Simulation summary

Formula, Space group, Case, Method, Remark, Result, measured
Cs2Na3LiAs2, "Pm, #6", "substitutional magnesium on the sodium site (Mg_Na) (next to 3 As, 1 Li and 2 Na), 1 of 12 replaced", DFT (r2SCAN), -, a-axis lattice constant 7.018 Å; b 4.995 Å; unit-cell parameter c 7.457 Å; mean distance between the dopant and its 6 nearest neighbours 2.830 Å; relative variation of the volume per atom 1.175 %, -
CaCoPdGe2, I-4m2, -, DFT (r2SCAN), -, a-axis lattice constant 4.159 Å; unit-cell parameter c 10.18 Å, -
CaPdAuGa2, "P4/nmm, #129", -, DFT (r2SCAN), -, a-axis lattice constant 4.220 Å; unit-cell parameter c 10.88 Å; ρ 8.275 g/cm³; mean nearest-neighbour distance 2.674 Å; minimum nearest-neighbour distance 2.502 Å, -
W2MoS4Se2, "P-6m2, #187", "substitutional vanadium on the molybdenum site, 1 of 4 replaced", r2SCAN+D3(BJ), -, a-axis lattice constant 3.207 Å; unit-cell parameter c 19.45 Å; mean distance between the dopant and its 6 nearest neighbours 2.457 Å; relative variation of the volume per atom -0.427 %, -
ThSnI6, P-31c, "Zr substituting for Th, 1 in 4", DFT (r2SCAN), -, a-axis lattice constant 7.635 Å; unit-cell parameter c 14.04 Å; mean distance between the dopant and its 6 nearest neighbours 2.879 Å; relative variation of the volume per atom -2.245 %, -
HfV2WO10, "P4, #75", -, DFT (r2SCAN), -, a-axis lattice constant 6.846 Å; unit-cell parameter c 4.012 Å, -
BaFe2P2O8, R-3, -, DFT (r2SCAN), -, a-axis lattice constant 4.845 Å; unit-cell parameter c 23.48 Å; ρ 4.580 g/cm³; mean nearest-neighbour distance 1.726 Å; average distance from Fe to its 6 nearest neighbors 2.109 Å, "a = 4.873, c = 23.368 Å (293 K)"
SiTeI, "C2/m, #12", "substitutional selenium on the tellurium site (Se_Te), doped with 5.56% selenium", r2SCAN+D3(BJ), -, a-axis lattice constant 15.07 Å; b 3.897 Å; unit-cell parameter c 8.006 Å; mean distance between the dopant and its 2 nearest neighbours 2.329 Å; relative variation of the volume per atom -0.652 %, -
Sr5Mg, "R32, #155", "substitutional lanthanum on the strontium site (La_Sr) (next to 3 Mg and 9 Sr), 1 of 20 replaced", DFT (r2SCAN), -, a-axis lattice constant 7.088 Å; unit-cell parameter c 20.16 Å; mean distance between the dopant and its 12 nearest neighbours 3.986 Å; relative variation of the volume per atom -1.950 %, -
RaPtCl6, "R-3m, #166", -, hybrid DFT (HSE06), -, a-axis lattice constant 9.711 Å; unit-cell parameter c 8.148 Å; ρ 4.745 g/cm³; mean nearest-neighbour distance 2.440 Å; nearest-neighbor distance averaged over Cl atoms 2.319 Å, -
SrYCr2O8, "I-4m2, #119", -, DFT (r2SCAN), -, a-axis lattice constant 7.305 Å; unit-cell parameter c 6.311 Å, -
Ti3Ag4, "I4/mmm, #139", -, DFT (PBEsol), -, a-axis lattice constant 3.303 Å; unit-cell parameter c 21.08 Å; ρ 8.305 g/cm³; mean nearest-neighbour distance 2.765 Å; average distance from Ag to its 10 nearest neighbors 2.821 Å, -
Cs3SO4F, "P-43m, #215", -, DFT (r2SCAN), -, a-axis lattice constant 5.937 Å, -
hexagonal tungsten carbide, -, -, DFT (r2SCAN), -, a-axis lattice constant 2.912 Å; unit-cell parameter c 2.836 Å; ρ 15.61 g/cm³; mean nearest-neighbour distance 2.199 Å; average distance from W to its 6 nearest neighbors 2.199 Å, "a = 2.916, c = 2.844 Å (hexagonal), density = 15.5 g/cm³ (hexagonal)"
TiAu9, "C2/m, #12", -, DFT (r2SCAN), -, a-axis lattice constant 9.139 Å; b 4.062 Å; unit-cell parameter c 9.331 Å; ρ 17.46 g/cm³; mean nearest-neighbour distance 2.844 Å; β (conventional cell) 91.75 °, -
Rh3Co5, "I-4m2, #119", -, DFT (r2SCAN), -, a-axis lattice constant 3.645 Å; unit-cell parameter c 14.87 Å; ρ 10.14 g/cm³; mean nearest-neighbour distance 2.553 Å; average distance from Rh to its 12 nearest neighbors 2.605 Å, -
WC-type tantalum mononitride, -, "substitutional gallium on the tantalum site (Ga_Ta), 1 of 18 replaced", DFT (r2SCAN), -, a-axis lattice constant 2.935 Å; unit-cell parameter c 2.887 Å; mean distance between the dopant and its 6 nearest neighbours 2.319 Å; relative variation of the volume per atom 0.019 %, -
LiLa2FeO6, R-3, "S substituting for O, 1 in 24", DFT (r2SCAN), not the ground state, a-axis lattice constant 5.515 Å; unit-cell parameter c 13.25 Å; mean distance between the dopant and its 2 nearest neighbours 2.188 Å; relative variation of the volume per atom 3.975 %, -
HfTi2C2N, "P3m1, #156", -, DFT (r2SCAN), -, a-axis lattice constant 3.123 Å; unit-cell parameter c 7.613 Å; ρ 8.062 g/cm³; mean nearest-neighbour distance 2.186 Å; minimum nearest-neighbour distance 2.139 Å, -
Sc3NiGa2Al3, "P31m, #157", -, DFT (r2SCAN), -, a-axis lattice constant 6.626 Å; unit-cell parameter c 4.024 Å, -
Ti2Ni2Zn3, "R-3m, #166", "substitutional cobalt on the nickel site (Co_Ni), 1 of 8 replaced", DFT (r2SCAN), -, a-axis lattice constant 4.225 Å; unit-cell parameter c 18.67 Å; mean distance between the dopant and its 11 nearest neighbours 2.590 Å; relative variation of the volume per atom -0.083 %, -
IrCo2Pt, "P4/nmm, #129", "substitutional gallium on the platinum site (Ga_Pt), 1 of 8 replaced", DFT (r2SCAN), -, a-axis lattice constant 3.747 Å; unit-cell parameter c 7.429 Å; mean distance between the dopant and its 12 nearest neighbours 2.712 Å; relative variation of the volume per atom -0.182 %, -
Ti2Ni, Cmcm, -, DFT (r2SCAN), -, a-axis lattice constant 4.932 Å; b 8.609 Å; unit-cell parameter c 8.313 Å; ρ 5.812 g/cm³; mean nearest-neighbour distance 2.485 Å; minimum nearest-neighbour distance 2.336 Å, -
HgZnTe2, "I-42d, #122", -, DFT (PBEsol), -, a-axis lattice constant 6.297 Å; unit-cell parameter c 12.51 Å; ρ 6.976 g/cm³; mean nearest-neighbour distance 2.678 Å; average distance from Hg to its 4 nearest neighbors 2.815 Å, -
Ta2Pt2Se5Te3, "P3m1, #156", "substitutional phosphorus on the selenium site (P_Se) (site 5 of 5), 1 of 20 replaced", r2SCAN+D3(BJ), -, a-axis lattice constant 3.685 Å; unit-cell parameter c 24.25 Å; mean distance between the dopant and its 3 nearest neighbours 2.384 Å; relative variation of the volume per atom -1.006 %, -
CoPSe, P213, -, DFT (r2SCAN), -, a-axis lattice constant 5.583 Å; ρ 6.446 g/cm³; mean nearest-neighbour distance 2.281 Å; minimum nearest-neighbour distance 2.271 Å, "CoPSe (pyrite type, high-pressure modification, Pa-3): density = 6.29 g/cm³ (298 K, X-ray density)"
FeZn2Al6, "P-62m, #189", -, DFT (r2SCAN), -, a-axis lattice constant 7.089 Å; unit-cell parameter c 3.016 Å, -
PtPd2Ni9, P4/mmm, "Ag substituting for Pt, 1 in 4", DFT (r2SCAN), -, a-axis lattice constant 3.618 Å; unit-cell parameter c 10.85 Å; mean distance between the dopant and its 12 nearest neighbours 2.585 Å; relative variation of the volume per atom 0.314 %, -
La2Pt6PdB, R-3m, "Ni substituting for Pt, 1 in 24", DFT (r2SCAN), -, a-axis lattice constant 5.632 Å; unit-cell parameter c 20.36 Å; mean separation between the doped site and its nearest neighbour (NN) 2.022 Å; relative variation of the volume per atom -0.723 %, -
Co4Pt5, "I4/mmm, #139", "substitutional gold on the platinum site (Au_Pt) (next to 8 Co and 4 Pt), 1 of 15 replaced", DFT (r2SCAN), -, a-axis lattice constant 8.166 Å; unit-cell parameter c 3.693 Å; mean distance between the dopant and its 12 nearest neighbours 2.737 Å; relative variation of the volume per atom 0.591 %, -
KAgSe, "P4/nmm, #129", "substitutional lead on the silver site (Pb_Ag), 1 of 8 replaced", DFT (r2SCAN), -, a-axis lattice constant 4.540 Å; unit-cell parameter c 7.954 Å; mean distance between the dopant and its 4 nearest neighbours 2.967 Å; relative variation of the volume per atom 4.882 %, -
wolframite nickel(II) tungstate, -, "substitutional palladium on the nickel site (Pd_Ni), doped with 12.5% palladium", hybrid DFT (HSE06), not the ground state, a-axis lattice constant 4.639 Å; b 5.701 Å; unit-cell parameter c 4.919 Å; mean distance between the dopant and its 6 nearest neighbours 2.168 Å; relative variation of the volume per atom 1.335 %, -